Calculated properties

cubic perovskite barium stannate (started as Pmmm) was studied in DFT-PBE, where its bulk modulus equals 119 GPa. Measurements on BaSnO3 (Pm-3m) find a bulk modulus of 145.87 GPa (ceramic, 298 K, 95% dense, derived from measured E and G).
Cu5Pt3 (No. 187) was studied in EAM (force field), where its bulk modulus equals 173 GPa.
AlGa2P2As (No. 44) was studied in DFT-PBE, where its bulk modulus equals 73 GPa.
B2 YZn (Pm-3m) was studied in PET-OMAD-S (machine-learned potential), where its bulk modulus equals 59 GPa. Measurements on it find a bulk modulus of 64.2 GPa (single crystal, from single-crystal elastic constants).
YScO3 (P63/mmc) was studied in DFT-r2SCAN, where its bulk modulus equals 164 GPa.
Within PW91, GaAlAsSb (P3m1) is found to have a bulk modulus of 53 GPa.
Within Stillinger-Weber (force field), Hg6SSe5 (No. 156) is found to have a bulk modulus of 54 GPa.
Within MACE-MPA-0+D3(BJ) (machine-learned potential), Ga5AlAs6 (Cm) is found to have a bulk modulus of 77 GPa.
Within GFN1-xTB (tight binding), fluorite-type cobalt disilicide is found to have a bulk modulus of 174 GPa. Experiment gives CoSi2 (Fm-3m) a bulk modulus of 158 GPa (298 K, 660 A film on Si(100), from fitted C11 and C12, Brillouin scattering).
beryllium selenate (BeSeO4) (No. 82) (on the lattice of BeSO4) was studied in MACE-MPA-0 (machine-learned potential), where its bulk modulus equals 54 GPa.
WO3 (Pm-3m) was studied in DFT-PBE, where its bulk modulus equals 244 GPa. In the lab, WO3 (P21/c) shows a bulk modulus of 27 GPa.
W3Ta5 (Cmm2) was studied in EAM (force field), where its bulk modulus equals 230 GPa.
CoPtNi2Si4 (No. 6) was studied in PET-OMat-S (machine-learned potential), where its bulk modulus equals 174 GPa.
Within MACE-MPA-0+D3(BJ) (machine-learned potential), zirconium germanate (ZrGeO4) (No. 119) is found to have a bulk modulus of 171 GPa. Experimentally, ZrGeO4 (I41/a) has a bulk modulus of 238 GPa.
Within DFT-PBEsol, hafnium diboride (HfB2) (No. 191) (on the lattice of AlB2) is found to have a bulk modulus of 444 GPa. In experiments on HfB2 (P6/mmm), the bulk modulus is 282 GPa (powder, radial X-ray diffraction under pressure).
Within SevenNet-0 (machine-learned potential), Nb3WO8 (No. 12) (remark: doubtful: it relaxed to a cell whose proportions differ from the given one's by over 8%) is found to have a bulk modulus of 188 GPa.
indium phosphide (InP) (No. 194) was studied in GFN1-xTB (tight binding), where its bulk modulus equals 91 GPa. Measurements on InP (cubic, F-43m) find a bulk modulus of 71 GPa.
Within PET-OMat-S+D3(BJ) (machine-learned potential), ordered Ta0.5Nb0.5Sb (No. 1) (P1 order) is found to have a bulk modulus of 143 GPa.
CaSrSn2O6 (P4/mmm) was studied in rigid-ion Morse (force field), where its bulk modulus equals 157 GPa.
Cu2ZnHfO4 (No. 164) was studied in MACE-MPA-0 (machine-learned potential), where its bulk modulus equals 141 GPa.
hcp silver (No. 194) was studied in DFT-PBE, where its bulk modulus equals 91 GPa. In experiments on Ag (Fm-3m), the bulk modulus is 101 GPa.
PbFeCO2 (No. 123) was studied in SevenNet-0 (machine-learned potential), where its bulk modulus equals 92 GPa.
ZnIn2HfO6 (No. 187) was studied in SevenNet-l3i5 (machine-learned potential), where its bulk modulus equals 146 GPa.
Within DFT-PBEsol, B2 MgGd is found to have a bulk modulus of 40 GPa.